Computed values

| Compound | Symmetry | System | Theory | Remark | Result | experimental value |
|---|---|---|---|---|---|---|
| LuYAl₂O₆ | Imm2, #44 | - | HSE | - | computed smallest direct gap 6.164 eV | - |
| Ni₆PSn₂ | P6̄2m, #189 | - | GGA-PBE | - | formation energy -0.28 eV/atom | - |
| NbVO₅ | Pmn2₁, #31 | - | GGA-PBE | - | formation energy -2.44 eV/atom | - |
| YGaAl₂N₄ | P4̄2m, #111 | -1% uniaxial strain along [001] | GGA-PBEsol | - | lattice constant a 4.619 Å; lattice constant c 4.632 Å; density 4.514 g/cm³; mean distance to the nearest neighbour 1.969 Å; shortest distance from Ga to its first shell of neighbours 1.996 Å; longest distance from Ga to its first shell of neighbours 1.996 Å | - |
| CoPd₂NiGe₄ | Pm, #6 | - | GGA-PBEsol | - | volume 14.4 Å³/atom | - |
| Zn₃SeTe₂ | I4̄m2, #119 | - | GGA-PBEsol | - | hole mass (harmonic mean over directions) 0.185 m_e | - |
| cubic LaAlO3 | Pm-3m | -0.8% biaxial strain in the (001) plane | LDA | - | energy relative to the unstrained cell 1.889 meV/atom; mean in-plane stress, positive in tension -3.601 GPa | - |
| Ca3Ag3P2As | P-6 | - | GGA-PBEsol | - | volume 19.6 Å³/atom | - |
| TaSi₄C₃Ge₂ | P3m1, #156 | - | rVV10 | - | density 5.356 g/cm³; mean distance to the nearest neighbour 2.101 Å; lattice constant a 3.062 Å; lattice constant c 18.12 Å; mean distance from the Ta site to its first shell of neighbours 2.126 Å | - |
| MgSnS₂ | - | free-standing 2D crystal, +2% uniaxial strain along a shortest lattice vector | r²SCAN | doubtful | ionization energy 6.32 eV | - |
| W2S3Se | - | sheet | GGA-PBEsol | - | electron affinity 3.68 eV | - |
| Zr₆Al₂CO | C2/m, #12 | +2.4% biaxial strain in the (001) plane | SevenNet-0 (machine-learned potential) | - | energy relative to the unstrained cell 11.28 meV/atom; mean in-plane stress, positive in tension 4.035 GPa | - |
| ordered ZrSe₁.₅Te₀.₅ | Cm, #8 | -0.5% biaxial strain in the (100) plane | r²SCAN+D3(BJ) | - | lattice constant a 14.39 Å; lattice constant b 3.814 Å; lattice constant c 6.609 Å; density 5.633 g/cm³; mean distance to the nearest neighbour 2.715 Å; shortest distance from Zr to its first shell of neighbours 2.667 Å | - |
| Zr₂Ta₅C₇ | C2/m, #12 | +0.8% uniaxial strain along [001] | GGA-PBEsol | - | longest distance from Zr to its first shell of neighbours 2.295 Å; mean transverse strain -0.157 % | - |
| RbLiAu2 | P4/mmm | at 8 GPa | PET-MAD-S 1.6 (machine-learned potential) | - | volume 19.2 Å³/atom | - |
| rock salt hafnium monocarbide | - | - | GGA-PBEsol | - | formation energy -1.02 eV/atom | formation enthalpy = -208 kJ/mol, or -1.078 eV/atom (298 K) |